Calculated properties

compound & space group & system & method & remark & result & measured \\
\hline
Sr2Mg7As6 & P2/m & - & HSE06 & - & calculated minimum direct band gap 1.88 eV & - \\
ordered ZnTe0.5Se0.5 & I-42d & wavelength: 1550 & at 1550 nm, r²SCAN carried to HSE06's gap by Miller's rule & - & largest effective nonlinear optical coefficient d_eff under phase matching at 1550 nm 0.00 pm/V; squared phase-matched non-linear coefficient over refractive index cubed at 1550 nm 0.00 pm²/V²; powder SHG coefficient at 1550 nm 25.88 pm/V; d_max (all polarizations parallel, 1550 nm) 35.35 pm/V & - \\
InBi & P4/nmm & - & vdW-DF3-opt2 & - & theoretical density 8.88 g cm⁻³; energy relative to competing phases 1 meV/atom; Fermi-level density of states 0.21 per eV per atom & - \\
CaLuNiH5 & I4mm & - & r²SCAN & - & net magnetic moment μ 0.00 μ_B/atom & - \\
InSeI & R3m & - & HSE06+D3 & - & enthalpy of formation -0.59 eV atom⁻¹ & - \\
CaIn2Te4 & R-3m & - & HSE06 & - & calculated band gap 0.50 eV & - \\
Na4TiSe4 & Pnma & gap: HSE06, wavelength: 589, thickness: 500 & an independent-particle absorption spectrum with spin-orbit coupling (r²SCAN, with HSE06's shift) & - & calculated blueshift of the optical absorption onset from the electronic band gap, spin–orbit effects included 0.01 eV; refractive index at 589 nm including spin-orbit coupling 2.35; SOC-included refractive-index anisotropy Δn at 589 nm 0.055 & - \\
Cs2LiTlF6 & Fm-3m & - & r²SCAN & - & clamped-ion dielectric permittivity ε(∞) 2.50; minimum optical phonon frequency at q = 0 81 cm^-1; highest phonon frequency at Γ with the non-analytical term correction 431 cm^-1 & - \\
Hg3HfTe2F6 & P-3m1 & - & r²SCAN & - & clamped-ion dielectric permittivity ε(∞) 5.05 & - \\
Li4FeO5 & I4/m & - & r²SCAN & - & enthalpy of formation -1.69 eV atom⁻¹ & - \\
Ti2O3(C2O4) & P-1 & - & r²SCAN+D4 & - & net magnetic moment μ 0.00 μ_B/atom & - \\
SrGeF4 & P4/nmm & - & r²SCAN & - & theoretical density 4.47 g cm⁻³; energy relative to competing phases 84 meV/atom; cohesive energy Ec 4.70 eV atom⁻¹ & - \\
CaNiGeN & P4/nmm & - & r²SCAN & - & r2SCAN plasma frequency 3.35 eV; r2SCAN resistivity of a square wire of width 8 nm at room temperature 35.5 μΩ-cm; electrical resistivity due to phonon scattering at 77 K, calculated with Ziman's formula and the r2SCAN functional 3.76 μΩ-cm; temperature coefficient of the phonon-limited resistivity at room temperature 0.39 % per K; Drude relaxation time at room temperature (r2SCAN) 14.4 fs; ρ_max/ρ_min over crystal directions in r2SCAN 2.84 & - \\
Cs3Sn2Br9 & P3m1 & - & r²SCAN+rVV10 & - & net magnetic moment μ 0.00 μ_B/atom & - \\
Ga3(NH3)2Cl7 & P1 & - & r²SCAN+D4 & - & calculated minimum direct band gap 4.23 eV & - \\
SbPI6 & R3 & - & DD-RSH-CAM with spin-orbit coupling & - & calculated band gap 2.93 eV & - \\
CaSnS2 & R-3m & - & vdW-DF3-opt2 & - & mean atomic volume 23.9 Å³ per atom & - \\
K4Zr3Se14 & C2/c & - & HSE06 & - & calculated minimum direct band gap 2.25 eV & - \\
CaSn & Cmcm & - & PBEsol & - & ωln 11.3 meV; clean-limit London penetration depth 75 nm; intrinsic coherence length ξ0 2204 nm; electron–phonon coupling constant times mean square phonon energy 78 meV² & - \\
Pr2CoScO6 & P2_1/c & - & HSE06 & 4f levels left out & calculated band gap 4.36 eV & - \\
Fe7GaN8 & F-43m & - & r²SCAN & - & net magnetic moment μ 0.00 μ_B/atom & - \\
In2TeSe2 & I41md & - & r²SCAN+rVV10 & - & theoretical density 5.04 g cm⁻³; energy relative to competing phases 7 meV/atom; cohesive energy Ec 3.22 eV atom⁻¹ & - \\
GaSbO3 & R3m & - & r²SCAN & - & enthalpy of formation -1.64 eV atom⁻¹ & - \\
TbN & Fm-3m & - & r²SCAN & - & mean atomic volume 15.0 Å³ per atom & volume = 15.01 Å³/atom (diffraction) \\